DFT results

formula & symmetry & case & functional & remark & result & lab value \\
\hline
rock salt RbF & - & - & RPBE & - & cell volume per atom 26.0 Å^3/atom & volume 22.43 Å³/atom (diffraction) \\
VWO5 & I4mm & - & PET-MAD-S 1.6 (machine-learned potential) & - & wavenumber of the lowest-lying optical phonon at the Brillouin zone centre (negative if imaginary) -205.6 cm-1 & - \\
InGaScAs3 & P3m1 & - & SevenNet-0 (machine-learned potential) & - & modulus of rigidity (Hill average) 16.03 GPa; VRH Young's modulus 43.45 GPa; elastic stiffness constant C11 70.59 GPa; elastic stiffness constant C12 40.03 GPa; elastic stiffness constant C13 35.75 GPa; elastic stiffness constant C33 85.93 GPa & - \\
TaSbO5 & P2/m & - & PBEsol & - & theoretical minimum direct energy gap 1.524 eV & - \\
Sb2Al2P3As & Amm2 & - & PET-OMat-S (machine-learned potential) & - & E_f 0.00 eV atom⁻¹ & - \\
Mn3Co3Pt2 & P4mm & +2% biaxial strain parallel to (001) & rVV10 & not the ground state & total magnetic moment per atom 2.01 Bohr magnetons per atom & - \\
Na4VTeO6 & P-1 & - & r2SCAN & - & total magnetic moment per atom 0.00 Bohr magnetons per atom & - \\
cubic SrMnO3 & - & external pressure of 4.5 GPa & rSCAN & - & DOS within ~0.2 eV of E_F 0.123 states/eV per atom; spin polarization near E_F -39.86 %; largest local magnetic moment (spin contribution) 2.708 Bohr magnetons & SrMnO3 (cubic perovskite, Pm-3m) at ambient pressure: ordered moment 2.6 μB (for Mn) \\
GaB5N3Sb3 & C2 & - & PBE+D3(BJ) & - & orientationally averaged effective hole mass (harmonic average) 0.264 mₑ & - \\
Ca2SrTi3O9 & Amm2 & -1.5% axial strain in the [100] direction & GLLB-SC & - & theoretical minimum direct energy gap 4.565 eV & - \\
Sc3Ta3Al2N2 & Amm2 & - & MACE-MPA-0 (machine-learned potential) & - & bulk elastic modulus 113 GPa & - \\
VSn3S7Se & P3m1 & -1% biaxial strain parallel to (0001) & r2SCAN & - & DOS within ~0.4 eV of E_F 0.267 states/eV per atom; spin polarization near E_F 76.01 %; largest local magnetic moment (spin contribution) 1.372 Bohr magnetons & - \\
ordered MoS0.25Se1.75 & P3m1 & +1% biaxial strain parallel to (0001) & rev-vdW-DF2 & - & orientationally averaged effective hole mass (harmonic average) 1.086 mₑ; E_strain 2.518 meV atom⁻¹; direction-averaged in-plane stress σ_ip (positive for tension) 2.121 GPa & - \\
SrSnSe2 & Fd-3m & - & PBEsol & doubtful: it includes the strain energy of another functional's geometry & energy relative to the R-3m ordering -0.032 meV atom⁻¹ & - \\
3C-SiC & - & -0.5% biaxial strain parallel to (001) & PBE & without LO-TO splitting & highest phonon wavenumber at q = 0 (without LO–TO splitting) 782 cm-1 & unstrained SiC (3C (zinc blende), F-43m): highest zone-centre phonon 797.5 cm⁻¹ (292 K, FTIR reflectance) \\
Sr2N & R-3m & - & TPSS & - & theoretical E_g 0.00 eV & - \\
Ni2AlO4 & Fd-3m & - & r2SCAN & - & DOS within ~0.4 eV of E_F 0.425 states/eV per atom; spin polarization near E_F 91.63 %; largest local magnetic moment (spin contribution) 1.340 Bohr magnetons & - \\
ordered Sn0.1Si0.4Ge0.5 & R3m & -2.25% biaxial strain parallel to (0001) & MACE-MPA-0 (machine-learned potential) & - & cell volume per atom 22.4 Å^3/atom & - \\
Zn5Hg2SeTe6 & Imm2 & - & PET-MAD-S 1.6+D3(BJ) (machine-learned potential) & without LO-TO splitting & highest phonon wavenumber at q = 0 (without LO–TO splitting) 210 cm-1 & - \\
RuCuGa4 & Pmmm & - & MACE-MPA-0 (machine-learned potential) & - & cell volume per atom 16.0 Å^3/atom & - \\
ZrVS4 & P-6m2 & - & PBE+D3(BJ) & - & total magnetic moment per atom 0.13 Bohr magnetons per atom & - \\
Tm5Co2Bi & I4/mcm & - & PBE & 4f levels left out & theoretical band gap on the k-point mesh, which may exceed the true gap (0 if below 0.1 eV) 0.00 eV & - \\
RbAgGeF6 & P3m1 & +1.6% axial strain in the [0001] direction & PET-OMAD-S+D3(BJ) (machine-learned potential) & - & cell volume per atom 14.5 Å^3/atom & - \\
ordered In0.5Al0.5P0.5Sb0.5 & P3m1 & -2.4% biaxial strain parallel to (10-10) & PBE & - & theoretical E_g 0.00 eV & - \\
TlF & F-43m & - & PBE & - & density ρ 6.388 g/cm³; mean NN distance 2.662 angstrom; unit-cell edge length a 6.147 angstrom; mean distance between the fluorine site and the 4 closest atoms 2.662 angstrom & TlF (α): density 8.36 g/cm³ \\
ε-Cu3Sn & Pmmn & +1.2% biaxial strain parallel to (001) & PBE & - & DOS within ~0.2 eV of E_F 0.264 states/eV per atom & - \\
ordered Zn0.5Cd0.5Ga2O4 & F-43m & - & PBEsol & - & theoretical minimum direct energy gap 2.044 eV & - \\
ordered InTe0.25Se0.5S0.25 & P3m1 & -1.2% axial strain in the [1-100] direction & PBE+D3(BJ) & - & theoretical minimum direct energy gap 0.175 eV & - \\
HNiO2 & Cmcm & - & LDA & - & cell volume per atom 7.5 Å^3/atom & - \\
ScGaMgO4 & R3m & +4.5% biaxial strain in the (10-10) plane, other dimensions held & PBE & doubtful & orientationally averaged effective hole mass (harmonic average) 1.502 mₑ & - \\
HfS2 & - & 2D sheet & HSE03 & - & theoretical E_g 1.93 eV & - \\
Ta3NbC2 & P21/m & - & PBEsol & - & DOS within ~0.4 eV of E_F 0.336 states/eV per atom; energy relative to the P2/m ordering -0.074 meV atom⁻¹ & - \\